Computed values

clinopyroxene magnesium metagermanate (space group C2/c, no. 15)
functional: HSE
calculated least direct gap: 4.73 eV
calculated band gap with spin-orbit coupling: 4.59 eV
measured: MgGeO3 (Pbca): optical gap 5.68 eV (polycrystal, 295 K, diffuse reflectance)

Sr2Cu6P5 (space group I4/mmm)
functional: r²SCAN
formation energy: -0.53 eV per atom

PbNdO (space group P4/nmm, no. 129)
functional: r2SCAN+rVV10
remark: 4f moments left out
net magnetic moment: 0.00 μB per atom

LiCa3RuO6 (10-11) (space group R-3c, no. 167)
functional: r²SCAN
remark: may be polar
surface energy: 1.32 J/m²